Simulation summary

formula, space group, system, experiment, functional, remark, result
Mg₄Ag₃Au, "Im-3m, #229", "cadmium on the magnesium site (CdMg), 1 out of 16", -, PET-MAD-S 1.6 (machine-learned potential), -, ΔE_sub 0.41 eV
GeSi₃O₈, "C2, #5", -, -, LDA, -, theoretical largest energy gap near the Fermi level 4.515 eV; theoretical energy gap between occupied and unoccupied states 4.515 eV
Al₃InGa₂P₃As₃, "Cm, #8", "silicon on the phosphorus site (SiP) (site 1 of 2), 1 out of 9", -, PBEsol, -, ΔE_sub 1.92 eV
Co₃Se₄, "C2/m, #12", -, volume 16.29 Å³/atom (diffraction), PBE, -, V/N 16.1 Å^3/atom
Hf₃ZrO₈, "P-42m, #111", "neutral hafnium monovacancy (VHf) (site 2 of 2), cell size N_atoms = 24", -, SCAN, -, net μ_spin per cell 4 μ_B; largest single-site spin moment (m_max) 0.680 μ_B
MnFe₃, "Pm-3m, #221", "neutral carbon interstitial defect (Cᵢ), cell size N_atoms = 32", -, PBEsol, doubtful, largest atomic shift in the host crystal 0.126 Å
hexagonal-diamond Ge, "P6₃/mmc, #194", -, "Ge (Fd-3m): volume 22.63 Å³/atom (298 K, diffraction)", PET-MAD-S 1.6 (machine-learned potential), -, V/N 23.0 Å^3/atom
NiPt, R-3m, "(11-20) surface, 5.4 Å film", -, LDA, -, magnetic moment 0.57 μB per atom
cubic Laves phase Be₂Cu, -, -, a = 5.94 Å (C15 (Cu2Mg type)), PBE, -, lattice parameter a 6.005 Å
InSb, -, "film with its surfaces parallel to the (110) planes, approx. thickness 12 Å, Bi instead of the outermost Sb", -, HSE06@PBE, -, E_vac − E_VBM 4.40 eV
hexagonal close-packed Ru, -, "(10-10) slab, 7.1 Å thick film", -, LDA, doubtful: it includes the strain energy of another functional's geometry, surface energy 3.51 J/m^2
K₂Pb₂PSb, "P3m1, #156", "(11-20) slab, 8.9 Å thick film", -, LDA, doubtful: it includes the strain energy of another functional's geometry, surface energy 0.46 J/m^2
CuAl₃, "Pm-3m, #221", "(111) slab, 9.1 Å thick film", -, PBEsol, -, electron work function 4.12 eV
B20 OsSi, -, "(001) slab, 7.1 Å thick film", -, PBEsol, -, surface energy 2.85 J/m^2
calcite-type ScBO₃, -, "nitrogen on the oxygen site (NO), with 16.7% nitrogen", -, r2SCAN, -, lattice parameter a 4.818 Å; unit cell dimension c 15.47 Å; average distance from the dopant site to its nearest neighbor 1.441 Å; relative change in volume per atom 2.456 %
Cd₃SSe₂, "Cm, #8", "phosphorus on the sulfur site (PS) (site 1 of 2), 1 out of 6", -, PET-OMat-S (machine-learned potential), -, ΔE_sub 1.65 eV